[r2SCAN] Pu2ZnBi4 (P-4m2), (001) surface: r2SCAN molecular adsorption energy of H2 = -0.19 eV
[r2SCAN] Pt3Pd (I4/mmm, tetragonal): site magnetic moment (max.) = 0.45 μB, magnetization = 0.28 T, abs((N_↑ − N_↓)/(N_↑ + N_↓)) at E_F = 26 %, E(lowest non-FM order) − E(FM) = 4 meV per magnetic atom
[BEEF-vdW, on RPBE's structures] InPt7Ge2 (I4/mmm, tetragonal), (116) surface plane: adsorption energy ΔE_H calculated with the BEEF-vdW functional = -0.46 eV, BEEF-vdW adsorption energy of OOH = 3.45 eV, BEEF-vdW adsorption energy difference E_ads(H) − E_ads(OOH) = -3.91 eV
[r²SCAN+rVV10] SnIn4Se4 (Pa-3, cubic): average volume per atom = 28.9 Å³/atom
[r²SCAN+U] TiMnSm2O6 (P2_1/c, monoclinic): average volume per atom = 12.2 Å³/atom [measured: volume 12.14 Å³/atom (diffraction)]
[r²SCAN, averaged at 300 K, over all directions] Cd4ZnS5 (P63mc): mean hole effective mass m_h* = 1.33 mₑ
[PBEsol] Ba7TiO16 (Cm, monoclinic), (100) surface plane (remark: may be polar): E_surf = 0.47 J/m2
[r2SCAN] Cu2Pd5La4 (P2/m, monoclinic): surface energy of the most stable facet and termination = 0.95 J/m2
[r2SCAN] LaMg5Zn2 (Immm): magnetic moment = 0.00 μB per atom
[HSE06] rhombohedral bismuth selenide (R-3m, rhombohedral): calculated E_g = 0.69 eV [measured: band gap 0.28 eV (tetradymite type)]
[r²SCAN+U] AgV2O6 (P-1): magnetic moment = 0.00 μB per atom
[r²SCAN+rVV10] L21 GaNi2Sc: average volume per atom = 13.3 Å³/atom [measured: volume 13.67 Å³/atom (diffraction)]
[r2SCAN] wurtzite-stannite MnCu2GeSe4: energy cost of the most favourable interchange of two atoms of different species = 0.17 eV
[r2SCAN] thiospinel Rh2CoS4: shear modulus μ = 52 GPa, Young's modulus E = 133 GPa
[r2SCAN] PbCaTe2 (P4/mmm, tetragonal), (110) surface plane: r2SCAN molecular adsorption energy of H2 = -0.11 eV
[r2SCAN] Mn6Li5O12 (P1, triclinic): incompressibility = 103 GPa